| crystal | space group | system | functional | volume per atom [Å3/atom] | measured |
|---|---|---|---|---|---|
| In2Ga2AlN5 | R3m | - | PET-OMat-S (machine-learned potential) | 13.2 | - |
| CdHgSSe | P3m1 | - | LDA | 25.9 | - |
| Zr2HfO6 | I4/mmm | at 4.5 GPa | vdW-DF-cx | 10.7 | - |
| Al4TeSeS2 | P3m1 | +0.5% biaxial strain in the (0001) plane | SevenNet-l3i5+D3(BJ) (machine-learned potential) | 25.0 | - |
| Pb2HfZrO6 | P4/mmm | - | PBEsol | 14.0 | - |
| KCaI3 | P4/mbm | - | PET-MAD-S 1.6 (machine-learned potential) | 43.6 | - |
| Ti4PtAl7 | Pmmm | - | PBEsol | 15.5 | - |
| GaAlSb2 | P-4m2 | - | PBEsol | 28.8 | - |
| ScGe2TaO6 | Fm-3m | - | MACE-MPA-0 (machine-learned potential) | 13.3 | - |
| NaAg4Br5 | C2/m | +0.8% biaxial strain in the (001) plane | PBE | 25.5 | - |
| WMo | Cmme | +1.6% biaxial strain in the (001) plane | LDA | 15.6 | - |
| LaScHf2O7 | C2/c | C2 order with 33% unlike pairs | SevenNet-0 (machine-learned potential) | 16.6 | - |
| V3BiSb | R-3m | - | r2SCAN | 18.3 | - |
| GeSn5 | P3m1 | - | PET-OMAD-S (machine-learned potential) | 32.7 | - |
| TiNbO4 | Pmma | -2.25% uniaxial strain along [010] | MACE-MPA-0 (machine-learned potential) | 18.5 | - |
| GeSi5 | P3m1 | +1% biaxial strain in the (0001) plane | PET-OMAD-S (machine-learned potential) | 20.7 | - |
| PtSn4 | Ccce | -1.5% biaxial strain in the (001) plane | PBEsol | 24.3 | unstrained PtSn4 (Ccce): volume 23.39 Å³/atom (diffraction) |
| KNaZn2F6 | Fm-3m | at 3 GPa | PET-OMAD-S (machine-learned potential) | 12.6 | - |
| KScSn2O6 | Pmm2 | - | PBEsol | 13.5 | - |
| Zn5S2SeTe2 | F222 | - | MACE-MPA-0 (machine-learned potential) | 24.6 | - |
| Mg2CdZnO4 | C2/m | +1% biaxial strain in the (100) plane | r2SCAN | 10.6 | - |
| TlAl2CSb | P4mm | - | rev-vdW-DF2 | 22.6 | - |
| θ-Al2Cu | I4/mcm | - | PET-MAD-S 1.6 (machine-learned potential) | 14.5 | volume 14.96 Å³/atom (diffraction) |
| Al3NPAs | P3m1 | +2.4% uniaxial strain along [0001] | PET-OMat-S+D3(BJ) (machine-learned potential) | 17.5 | - |